Benchmark for LaCoAsO (P4/nmm)

Band gap. Measurements give 0 eV (metallic, no gap). Calculations give 0.00 eV with r²SCAN.